Simulation summary

Crystal & Space group & System & Theory & Remark & Result & observed \\
\hline
Ni5Zn & Cmmm & ε_[100] = +1.5%, uniaxial & PBEsol & - & cell volume per atom 10.7 Å³/atom & - \\
Fe3V & Pm-3m & - & PBEsol & doubtful & net magnetization 0.67 μB per atom & - \\
Zn3Cd3Se5Te & P3m1 & +1.6% biaxial strain parallel to (0001) & r2SCAN & - & cell volume per atom 27.3 Å³/atom & - \\
CoPt12Pd3 & P4/mmm & - & MACE-MPA-0 (machine-learned potential) & - & bulk modulus 234 GPa & - \\
CuGe2P3 & Imm2 & - & r2SCAN & - & bulk modulus 90 GPa & CuGe2P3 (alloy, F-43m): bulk modulus 86.7 GPa \\
Cu3InS6 & Cmmm & - & MACE-MPA-0 (machine-learned potential) & doubtful: it relaxed to a cell whose proportions differ from the given one's by over 8% & formation energy per atom -0.08 eV per atom & - \\
CSe2 & Cmce & under 3 GPa & r2SCAN+rVV10 & - & longest C–neighbour distance in the first coordination sphere 1.692 Å; ΔV/V0 -18.22 % & - \\
Mn3CrV4 & P4/mmm & - & r2SCAN & - & DOS within ~0.2 eV of EF 0.600 states/eV per atom & - \\
CoRbO6I & P312 & - & PBEsol & - & cell volume per atom 15.3 Å³/atom & - \\
ZnCdS2 & Pna21 & - & r2SCAN+rVV10 & doubtful: it includes the strain energy of another functional's geometry & formation energy per atom -0.91 eV per atom & - \\
PtNb2 & P4/nmm & - & optPBE-vdW & - & cell volume per atom 17.5 Å³/atom & - \\
L12 Fe3Ge & - & spin-parallel state & AM05 & - & calculated E_gap 0.00 eV & - \\
Bi9Se4S2 & P-1 & - & PET-OMAD-S (machine-learned potential) & - & G_VRH 11.41 GPa; Young's modulus E in the Hill approximation 31.63 GPa; VRH Poisson's ratio 0.386; vL (polycrystal) 2.642 km/s; transverse sound velocity vt of the polycrystalline aggregate 1.139 km/s; Debye temperature ΘD from the average sound velocity 125.5 K & - \\
CsNa2Au3Sb2 & R-3m & - & OFR2 & - & conduction-band effective mass 0.21 m₀ & - \\
Ge9Si2C & P3m1 & - & GFN1-xTB (tight binding) & without LO-TO splitting & highest phonon wavenumber at q = 0 (without LO–TO splitting) 526 cm-1 & - \\
Nb2ScYSi2 & Ima2 & - & PBEsol & - & formation energy per atom -0.67 eV per atom & - \\
InRu2Pa & Fm-3m & - & PET-MAD-S 1.6 (machine-learned potential) & - & cell volume per atom 18.1 Å³/atom & - \\
BiScO4 & Cmmm & under 2 GPa & r2SCAN & - & orientationally averaged effective hole mass (harmonic average) 1.629 m₀ & - \\
In3AlP2Sb2 & P3m1 & -1% biaxial strain in the (10-10) plane & r2SCAN & - & strain energy 1.716 meV atom⁻¹; average in-plane stress (σxx + σyy)/2 (tensile > 0) -1.017 GPa & - \\
CuTa5 & P4/mmm & - & BEEF-vdW & - & cell volume per atom 17.4 Å³/atom & - \\
NbMo3 & Immm & - & PBEsol+DMFT & - & calculated E_gap 0.00 eV & - \\
C26H12S8 & P-1 & at 2 GPa & vdW-DF & doubtful & orientationally averaged effective hole mass (harmonic average) 0.893 m₀ & - \\
Sc3As2Se & C2/m & ordered, space group C2/m & r2SCAN & - & formation energy per atom -1.74 eV per atom & - \\
V2CaO6 & C2/m & -2.4% biaxial strain parallel to (001) & SevenNet-0 (machine-learned potential) & doubtful: it relaxed to a cell whose proportions differ from the given one's by over 8% & strain energy 3.472 meV atom⁻¹; average in-plane stress (σxx + σyy)/2 (tensile > 0) -1.389 GPa & - \\